Calculated properties

1. Hf$_{3}$ZrO$_{8}$ (Pmm2), -0.8% biaxial strain in the (001) plane: PET-OMat-S (machine-learned potential) atomic volume 11.2 Å³/atom
2. WTi2SnS8 (C2/m): DFT (PBE) bulk modulus K 37 GPa
3. Ge$_{7}$Si (P3m1), -2.25% uniaxial strain along [11-20], other dimensions held: DFT (PBEsol) mean nearest-neighbour (NN) spacing 2.418 Å, shortest Ge nearest-neighbour distance 2.404 Å, maximum distance from Ge to its first-shell neighbors 2.462 Å
4. rock-salt TaC (Fm-3m): RPBE atomic volume 11.4 Å³/atom [experiment: volume 11.04 Å³/atom (diffraction)]